DFT results

GaAlSb2 (P3m1), (11-20) surface, 11.0 Å film by RPBE -> ionisation energy 4.8 eV
HfZrSeS3, sheet by DFT-PBEsol -> ionisation energy 6.0 eV
GaAlAs2 (010) surface (Cm, no. 8), t_film = 4.0 Å by DFT-r2SCAN -> ionisation energy 5.9 eV
tin monosulfide (SnS) (Pnma, no. 62), (010) surface, t_film = 6.0 Å by rVV10 -> ionisation energy 5.0 eV [measured: SnS (Pnma): ionisation energy 4.71 eV (single crystal, 300 K, XPS)]
InAl2AsSb2 (11-20) surface (P3m1, no. 156), t_film = 6.6 Å by DFT-HSE06 -> ionisation energy 5.4 eV
wurtzite ZnSe (P63mc), (10-10) surface, 14.0 Å film by DFT-PBEsol -> ionisation energy 5.7 eV [measured: ZnSe (phase not stated): ionisation energy 6.82 eV (photothreshold)]
Sn2SSe3 (P-3m1, no. 164), freestanding sheet, 2 monolayers by DFT-HSE06 -> ionisation energy 6.6 eV
CdZnTe2 (P3m1), (11-20) surface, 9.0 Å film by HSE06@PBE -> ionisation energy 5.9 eV
In3GaS4, sheet by DFT-HSE06 (remark: doubtful) -> ionisation energy 7.0 eV
In3P2As (11-20) surface (P3m1, no. 156), t_film = 6.3 Å by DFT-PBEsol -> ionisation energy 5.1 eV
M'-yttrium tantalate (010) surface (P2/c, no. 13), t_film = 11.1 Å by DFT-PBE -> ionisation energy 7.5 eV
Li2SnN2 (10-11) surface (P-3m1, no. 164), t_film = 7.5 Å by DFT-PBEsol -> ionisation energy 3.0 eV
Ta2O5 (Cmmm), (110) surface, 11.0 Å film by DFT (LDA) -> ionisation energy 6.8 eV
GaInAsSb (11-20) surface (P3m1, no. 156), t_film = 8.7 Å by DFT-PBE -> ionisation energy 4.9 eV
In3GaP2As2 (010) surface (Cm, no. 8), t_film = 4.2 Å by DFT-PBEsol -> ionisation energy 5.3 eV
tin dioxide (SnO2) (P3121, no. 152), (0001) surface, t_film = 10.4 Å by PBE+D3(BJ) -> ionisation energy 7.2 eV [measured: SnO2 (rutile, P42/mnm): ionisation energy 8.5 eV]
GaAlO3 (R3m, no. 160), freestanding sheet, layer number N = 1 by PBE+D3(BJ) (remark: doubtful) -> ionisation energy 5.9 eV
WMoTe4 (Cm, no. 8), freestanding sheet, 3 monolayers by r2SCAN+rVV10 (remark: doubtful) -> ionisation energy 5.0 eV
Al2PAs (11-20) surface (P3m1, no. 156), t_film = 11.9 Å by DFT-r2SCAN -> ionisation energy 5.8 eV
sinoite (disilicon dinitride oxide), (110) surface, t_film = 14.0 Å by PBE+D3(BJ) -> ionisation energy 6.5 eV
low quartz (silica), (0001) surface, t_film = 9.1 Å by DFT-PBE -> ionisation energy 8.4 eV [measured: SiO2 (amorphous): ionisation energy 9.4 eV]
antifluorite Mg2Sn (Fm-3m), (110) surface, 11.9 Å film by DFT-r2SCAN -> ionisation energy 3.9 eV
orthorhombic germanium monosulfide, freestanding sheet, 3 monolayers by rev-vdW-DF2 -> ionisation energy 5.1 eV [measured: GeS (orthorhombic (GeS-type, Pnma)): ionisation energy 5.7 eV (photoemission)]
rock-salt lead sulfide (001) surface, t_film = 9.0 Å by DFT-PBEsol -> ionisation energy 4.5 eV [measured: PbS (Fm-3m): ionisation energy 5 eV (photoemission threshold)]